SevenNet-0 (machine-learned potential) gives Ga5ZnY (P4/mmm) a volume per atom of 19 Å^3/atom. In experiments on Al2O3 (R-3c) at ambient pressure, the volume is 8.48 Å³/atom (diffraction). LDA predicts that Al2O3 (P6_3/mmc) (pressure: 12 GPa) has a volume per atom of 8 Å^3/atom. In the lab, MgCaC2O6 (R-3) shows a volume of 10.65 Å³/atom (diffraction). PBEsol gives dolomite MgCaC2O6 (R-3) a volume per atom of 11 Å^3/atom. In experiments on NbN (P-6m2), the volume is 10.44 Å³/atom (diffraction). AM05 predicts that WC-type NbN has a volume per atom of 11 Å^3/atom.